{"formula": "AuAg2In", "sg": "P3m1, no. 156", "xc": "r²SCAN", "energy of formation [eV per atom]": 0.0}
{"formula": "TaAu3", "sg": "Fm-3m", "xc": "EAM (force field)", "volume [Å³ per atom]": 18}
{"formula": "InAuPdSn", "sg": "P3m1", "xc": "GGA-PBEsol", "resistivity at 300 K [μΩ cm]": 12}
{"formula": "ordered In0.5Al0.5Sb", "sg": "P-4m2, no. 115", "xc": "LAK", "volume [Å³ per atom]": 34}
{"formula": "Ti2MoCN2", "sg": "I4/mmm", "xc": "r²SCAN", "volume [Å³ per atom]": 10}
{"formula": "CuAl", "sg": "R-3m", "xc": "PET-OMAD-S (machine-learned potential)", "remark": "without LO-TO splitting", "top optical phonon [cm⁻¹]": 340}
{"formula": "KTO", "sg": "Pm-3m, no. 221", "case": "-1% biaxial strain in the (001) plane", "xc": "HSE06@PBE", "calculated smallest direct gap [eV]": 4.579, "lab value": "unstrained KTaO3 (Pm-3m): smallest direct gap 4.35 eV (single crystal, spectroscopic ellipsometry)"}
{"formula": "KO3Br", "sg": "R3m", "xc": "PBE0", "calculated band gap [eV]": 5.8}
{"formula": "Ga2AsN", "sg": "P-4m2, no. 115", "xc": "GGA-PBEsol", "volume [Å³ per atom]": 16}
{"formula": "zircon-type lutetium orthovanadate", "sg": "I41/amd, no. 141", "case": "at 6 GPa", "xc": "optB88-vdW", "calculated smallest direct gap [eV]": 2.932, "lab value": "LuVO4 (I41/amd) at ambient pressure: band gap 3.87 eV (luminescence excitation spectra)"}
{"formula": "WGeTa", "sg": "I4mm, no. 107", "xc": "SevenNet-l3i5 (machine-learned potential)", "elastic constant C44 [GPa]": 96.29, "Poisson's ratio (Hill average)": 0.379, "longitudinal speed of sound in a polycrystal [km/s]": 4.662, "transverse speed of sound in a polycrystal [km/s]": 2.060, "elastic Debye temperature [K]": 272.3}
{"formula": "GaBP2", "sg": "P-4m2", "xc": "optB88-vdW", "volume [Å³ per atom]": 16}